DFT results

formula	symmetry	theory	result	experimental value
HfRhSn	F$\bar{4}$3m	DFT-r2SCAN	DOS at the Fermi level 1.19 per eV per atom	-
Tl2Cd2UO6	C2/m	DFT-r2SCAN	energy separation between the two highest valence bands 0.62 eV	-
Mg$_{2}$Pt$_{3}$Zn	Cmmm	DFT-r2SCAN	imaginary part of the interband dielectric function at 3 eV 11; imaginary part of the interband dielectric function at 5 eV 5.6	-
KPb$_{2}$LaCl$_{8}$	Pmmm	r²SCAN+rVV10	K 3p orbital occupancy per atom 6.0; VBM-referenced center of mass of the occupied K 3p partial DOS -11.03 eV; Pb 6s orbital occupancy per atom 2.0; VBM-referenced center of mass of the occupied Pb 6s partial DOS -5.74 eV; Pb 6p orbital occupancy per atom 1.2; La 5d orbital occupancy per atom 1.5	-
C$_{12}$H$_{16}$FNO$_{4}$	P$\bar{1}$	r²SCAN+rVV10	shear modulus 6.3 GPa; Young's modulus E 16.3 GPa; Poisson's ratio (μ) 0.30; crystal density 1.50 g/cm3; bulk modulus under hydrostatic loading 12.7 GPa; universal anisotropy index A^U 2.4	-
Cs$_{4}$PrAc$_{3}$O$_{8}$	R$\bar{3}$m	DFT-r2SCAN	electron DOS effective mass 0.93 m₀; N$_{c}$ at 300 K 2.3e+19 per cm³; ΔE to next CB 0.00 eV; effective mass (holes) 1.4 m₀; hole DOS mass m$_{dh}$ 2.4 m₀; 300 K effective density of valence-band states N$_{V}$ 9.2e+19 per cm³	-
La$_{5}$Ag$_{2}$Sn	I4/mcm	DFT-r2SCAN	calculated E$_{g}$^SOC 0.00 eV	-
Na2CrSbTe4	P2/m	r²SCAN+rVV10	Cr 3d orbital occupancy per atom 4.8; VBM-referenced center of mass of the occupied Cr 3d partial DOS -2.39 eV; Sb 5s orbital occupancy per atom 1.9; VBM-referenced center of mass of the occupied Sb 5s partial DOS -8.65 eV; Sb 5p orbital occupancy per atom 2.6; Te 5s orbital occupancy per atom 1.8	-
NaTlWS$_{4}$	P2$_{1}$/m	r²SCAN+rVV10 shifted to the HSE06 gap	refractive index at 589 nm for light polarized at 7° to a 2.62; real part of the refractive index for E ∥ b at 589 nm 2.73; refractive index (589 nm, nearly ⊥ ab plane) 2.75	-
Ca$_{3}$Pd$_{2}$Zn	Pnma	DFT-r2SCAN	Pd–Zn nearest-neighbor distance 2.53 Å; Ca–Zn nearest-neighbor distance 3.02 Å; Ca–Pd nearest-neighbor distance 3.06 Å	-
MnAuAl	P6$_{3}$/mmc	DFT-r2SCAN	DOS at the Fermi level 0.27 per eV per atom	-
nickel (Ni)	I4/mmm	DFT-r2SCAN	unscreened free-carrier plasma energy ħω_p 7.76 eV; lowest bare plasma energy over all polarisations 7.44 eV; energy of the lowest plasmon mode 5.00 eV; width of the transparent window on the high-energy side of the plasmon 0.00 eV; negative of the ratio of the real to the imaginary part of the permittivity at 633 nm 0.66; absorptance averaged over the solar spectrum in the opaque limit 26 %	Ni (Fm-3m): plasma energy = 4.88 eV (Drude fit by eye to infrared optical constants)